First-principles data

In experiments on CuAl0.5Ga0.5O2 (alloy, R-3m), the band gap is 2.84 eV (optical absorption). We ran PBEsol on trigonal copper gallium aluminum oxide (Cu$_2$GaAlO$_4$) (P$\bar{3}$m1, trigonal) and found that its computed maximum gap around the Fermi energy is 1.364 eV and its computed occupied-unoccupied gap is 1.364 eV.
When neutral Se on the Bi site in cubic nickel bismuth selenide (NiBiSe) (P2$_1$3, cubic) (calculated in a cell of 24 atoms) is calculated with r2SCAN, the D(E) averaged from about 0.4 eV below to about 0.4 eV above E$_F$ is 0.524 states/eV per atom.
We ran HSE06 on the (100) facet of CuAl2-type FeGe$_2$ (film 11.6 angstroms in thickness) (remark: doubtful: it includes the strain energy of another functional's geometry) and found that its surface formation energy is 1.39 J m-2.
In experiments on AgCu2PS4 (Pmn21), a = 7.632, b = 6.292, c = 6.176 Å (single crystal, 293 K, single-crystal X-ray diffraction, on the paper's own axes). When orthorhombic AgCu$_2$PS$_4$ (Pmn2$_1$, orthorhombic) is calculated with HSE06, the unit cell dimension a is 7.691 Å, the cell length b is 6.311 Å, the cell length c is 6.206 Å, the volumetric mass density is 4.345 g cm⁻³, the mean NN distance is 2.180 Å and the average bond length from P to its 4 closest atoms is 2.057 Å.
We ran r2SCAN on monoclinic palladium bismuth phosphide (Pd$_4$BiP) (Cm, monoclinic) and found that its volumetric mass density is 10.71 g cm⁻³, its mean NN distance is 2.453 Å, its unit cell dimension a is 18.05 Å, its cell length b is 3.433 Å, its cell length c is 6.669 Å and its lattice angle β of the conventional cell is 92.71 °.
We ran PBEsol+D3(BJ) on the (110) surface of Mg3Zn2Sn (P4/mmm) (11.7 Å film) and found that its computed energy band gap is 0.00 eV.
When CaHgO2 (P63/mmc) is calculated with PBEsol, the wavenumber of the lowest-lying optical phonon at the Brillouin zone centre (negative if imaginary) is 24.97 cm-1.
We ran PBEsol on a neutral Ca-on-In antisite in Ca2InBiN (P4/mmm) (30-atom cell) and found that its D(E) averaged from about 0.4 eV below to about 0.4 eV above E$_F$ is 0.179 states/eV per atom.
When a neutral Ti self-interstitial in trigonal rubidium lithium titanium chloride (Rb$_2$LiTiCl$_6$) (P$\bar{3}$m1, trigonal) (30-site supercell, all Δμ = 0 relative to the elemental phases) is calculated with r2SCAN+D3(BJ) (remark: doubtful: it includes the strain energy of another functional's geometry), the formation energy E$_f$ is 1.32 eV.
We ran PBEsol on orthorhombic Mg$_2$Pb$_3$Se$_3$Te$_2$ (Imm2, orthorhombic) and found that its photon energy at which the absorption coefficient reaches 10 μm⁻¹ is 1.462 eV, its power reflection coefficient at 589 nm is 55.93 %, its n at 589 nm is 5.791, its Im(ñ) at 589 nm is 2.538, its n at 193 nm is 1.356 and its Im(ñ) at 193 nm is 2.120.
We ran HSE06 on a film with its surfaces parallel to the (110) planes of LaSc$_2$Al$_3$ intermetallic (film thickness ~12 Å, plane indexed on the ordered lattice) and found that its D(E) averaged from about 0.2 eV below to about 0.2 eV above E$_F$ is 0.335 states/eV per atom.
We ran PBEsol+DMFT on tetragonal LaMnSiN (P4/nmm, tetragonal) and found that its long-time d-shell moment in the paramagnet (maximum over sites) is 1.947 Bohr magnetons and its highest instantaneous on-site magnetic moment of the d electrons is 2.620 Bohr magnetons.
We ran LAK on a neutral O-site vacancy in scheelite-type YVO$_4$ (I4$_1$/a, tetragonal) (calculated in a cell of 24 atoms) and found that its total magnetic moment per cell is 2 Bohr magnetons and its maximum site-projected spin moment is 1.562 Bohr magnetons.
When S substituting for O (site 3 of 3) in double perovskite Ca$_2$NiWO$_6$ (1/24 substitution) is calculated with LDA+U, the total magnetic moment per cell is 8.001 Bohr magnetons and the maximum site-projected spin moment is 1.737 Bohr magnetons.
We ran HSE12 on orthorhombic cadmium mercury sulfide (Cd$_2$HgS$_3$) (Imm2, orthorhombic) and found that its median of the optical transition energies is 6.771 eV.
We ran HSE12s on a film with its surfaces parallel to the (001) planes of yttrium antimonide (Y$_2$Sb) (thickness ≈ 8 Å, Sc substituted for the outermost Y) and found that its E$_{vac}$ − E$_F$ is 2.86 eV.
When monoclinic CsSnFBr$_2$ (P2$_1$/m, monoclinic) is calculated with HSE06, the computed lowest direct bandgap is 3.689 eV.
We ran LDA on the (11$\bar{2}$0) facet of hexagonal V$_4$GaGeC$_2$ (P$\bar{6}$m2, hexagonal) (film 4.4 angstroms in thickness) (remark: doubtful: it includes the strain energy of another functional's geometry) and found that its surface formation energy is 2.86 J m-2.
We ran PET-MAD-S 1.6 (machine-learned potential) on the (110) surface of PdCu2Al (F-43m) (6.3 Å film) and found that its surface formation energy is 1.55 J m-2.
When Ba3P2O8 (R-3m) is calculated with HSE06, the computed maximum gap around the Fermi energy is 6.992 eV and the computed occupied-unoccupied gap is 6.992 eV.
We ran PET-OMat-S (machine-learned potential) on hexagonal Mg$_5$Bi intermetallic (P$\bar{6}$2m, hexagonal) and found that its formation energy per atom is -0.02 eV per atom.
When rhombohedral MgAsSe$_3$ (R$\bar{3}$, rhombohedral) is calculated with r2SCAN+D3(BJ), the average volume per atom is 24.6 Å³/atom.
When Au substituting for Ag in tetragonal AgGa$_6$Sn intermetallic (P4/mmm, tetragonal) (1/4 substitution) is calculated with r2SCAN+SOC, the D(E) averaged from about 0.4 eV below to about 0.4 eV above E$_F$ is 0.348 states/eV per atom.
When a slab model of the (100) surface of YMn2GeSi (≈8-Å-thick layer) is calculated with HSE03, the D(E) averaged from about 0.2 eV below to about 0.2 eV above E$_F$ is 0.436 states/eV per atom, the DOS spin polarization near E$_F$ is 12.88 % and the maximum site-projected spin moment is 3.826 Bohr magnetons.